Calculated properties

According to HSE12, InBAsSb (space group No. 123) has a density of states N(E) averaged over approximately EF ± 0.2 eV of 0.335 states/eV per atom and an avg. Fermi velocity vF of 13.16 10⁵ m/s. At the hybrid DFT (HSE06) level, Ti8Co7Ir (space group No. 139) (at 8 GPa) shows a total magnetic moment per atom of 0.4 Bohr magnetons per atom. At the PET-OMat-S (machine-learned potential) level, Mn2Au4Pd3 (space group C2/m) (remark: not the ground state) shows a formation energy per atom of -0.2 eV/atom. According to r2SCAN+D3(BJ), Kr (space group No. 229) has an energy relative to hcp of 6.13 meV atom⁻¹. According to hybrid DFT (HSE06), Ti3C2As (space group P63/mmc) (-3% biaxial strain in the (10-10) plane) has a density of states N(E) averaged over approximately EF ± 0.4 eV of 0.292 states/eV per atom, an E_strain of 23.86 meV atom⁻¹ and an average in-plane normal stress (+ tensile, − compressive) of -12.27 GPa. According to SevenNet-0 (machine-learned potential), FeCo2Ni9 (space group No. 123) has a VRH shear modulus G of 64.82 GPa, a Young's modulus E in the Hill approximation of 174.6 GPa, an elastic tensor component C11 of 240.2 GPa, an elastic tensor component C12 of 166.2 GPa, an elastic tensor component C13 of 165.2 GPa and an elastic tensor component C33 of 236.7 GPa. At the MS-B86bl level, Sr2SiS4 (space group No. 11) shows a formation energy per atom of -1.6 eV/atom. At the hybrid DFT (HSE06) level, ordered LaCo2Mg0.5Zn0.5 (space group No. 38) (remark: doubtful) shows a volume per atom of 22 Å3/atom. At the DFT (r2SCAN) level, Lu3PBi2 (space group No. 164) (-2.25% biaxial strain in the (0001) plane) shows a lattice constant a of 4.093 Å, a lattice parameter c of 10.71 Å, a crystallographic density Dx of 10.40 g/cc, a nearest-neighbor distance averaged over all atoms of 2.916 Å, a shortest center-to-vertex distance in the P coordination polyhedron of 2.797 Å and a first-shell P bond distance (max.) of 2.797 Å. According to SevenNet-l3i5 (machine-learned potential), Ba2UMgS6 (space group No. 225) (remark: without LO-TO splitting) has a top zone-centre optical mode of 374 cm^-1. According to HSE06+D3(BJ), InSiTe3 (space group No. 162) (+3% shear strain between [11-20] and [1-100]) has a strong-absorption onset (α = 10 μm⁻¹) of 1.839 eV, a R(589 nm) of 37.26 %, a n(589 nm) of 3.905, an extinction coefficient κ (λ = 589 nm) of 0.915, a n(193 nm) of 1.704 and an extinction coefficient κ (λ = 193 nm) of 2.581. At the hybrid DFT (HSE06) level, Ba2RhZnSe6 (space group No. 225) (remark: doubtful) shows a density of states N(E) averaged over approximately EF ± 0.2 eV of 0.397 states/eV per atom. At the r2SCAN+D3(BJ) level, SbOBr (space group P4/nmm) shows a strong-absorption onset (α = 10 μm⁻¹) of 3.260 eV, a R(589 nm) of 23.69 %, a n(589 nm) of 2.897, an extinction coefficient κ (λ = 589 nm) of 0.000, a n(193 nm) of 1.540 and an extinction coefficient κ (λ = 193 nm) of 2.157. According to DFT (r2SCAN), BaIrSn (space group P4/nmm) has a formation energy per atom of -0.5 eV/atom. At the HSE06+D3 level, C8H6ClN (space group No. 2) shows a computed smallest direct gap of 4.669 eV. At the PET-OMat-S (machine-learned potential) level, ordered Cd0.8Mg0.2O (space group No. 160) (at 8 GPa) shows a volume per atom of 15 Å3/atom. At the DFT (PBEsol) level, Hf4Co2NiPt (space group Pmm2) shows a volume per atom of 16 Å3/atom. According to optB88-vdW, Nb6Pd3Au (space group No. 38) (remark: doubtful) has a density of states N(E) averaged over approximately EF ± 0.2 eV of 0.817 states/eV per atom. At the HISS level, MnAl6Si2 (space group No. 189) shows an elastic tensor component C33 of 144.2 GPa, an elastic tensor component C44 of 78.06 GPa, a Voigt-Reuss-Hill Poisson ratio ν_VRH of 0.243, a polycrystalline longitudinal sound velocity of 7.804 km s⁻¹, a polycrystalline shear wave velocity of 4.546 km s⁻¹ and a θD from the mean sound velocity of 609.3 K. According to DSH, TeO2 (space group No. 113) has a computed smallest direct gap of 5.984 eV. When TeO2 (alpha-TeO2 (paratellurite), P41212) is measured, the smallest direct gap is 3.79 eV (powder, diffuse reflectance spectroscopy). According to MACE-MPA-0 (machine-learned potential), HoFe3B2 (space group No. 191) has an elastic tensor component C44 of 145.4 GPa, a Voigt-Reuss-Hill Poisson ratio ν_VRH of 0.258, a polycrystalline longitudinal sound velocity of 6.167 km s⁻¹, a polycrystalline shear wave velocity of 3.520 km s⁻¹ and a θD from the mean sound velocity of 522.6 K. At the DFT (r2SCAN) level, matlockite-type GdOCl (+3% uniaxial strain along [001]) shows a volume per atom of 18 Å3/atom. According to hybrid DFT (HSE06), PbSe (space group Pm-3m) (at 4 GPa) has a volume per atom of 25 Å3/atom. In experiments on PbSe (Fm-3m) at ambient pressure, the volume is 28.45 Å³/atom (120 K, diffraction). At the HSE06+D3 level, InSe (space group No. 12) (-1.5% biaxial strain in the (100) plane) (remark: doubtful: the k-points may have missed a band edge, or a crossing of bands) shows a computed E_gap of 2.1 eV. When unstrained InSe (R3m) is measured, the band gap is 1.22 eV (modulated reflectance at room temperature). At the PET-OMat-S (machine-learned potential) level, YSb2 (space group No. 129) shows a volume per atom of 28 Å3/atom. According to hybrid DFT (HSE06), MgSe2 (space group Pnnm) has a computed smallest direct gap of 2.257 eV. According to r2SCAN+rVV10+SOC, C16H11IO (space group P1) has a computed E_gap of 2.2 eV. According to LAK, TiAg2Al (space group No. 123) (remark: doubtful) has a spin polarization P close to the Fermi level of 8.97 %. According to SCAN, Ti8C2N3 (space group C2/m) (+1.5% biaxial strain in the (001) plane) has a computed E_gap of 0.0 eV. According to HSE06+D3, SiH2Br2 (space group No. 15) has a computed smallest direct gap of 6.239 eV and a harmonic average of the effective mass of holes over crystal directions of 3.351 m0. According to DFT (r2SCAN), BaCaPH (space group No. 186) has a computed E_gap of 2.0 eV. At the LAK level, GaB4As3PSb (space group No. 1) (+2% biaxial strain in the (100) plane, other dimensions held) shows a computed smallest direct gap of 2.336 eV.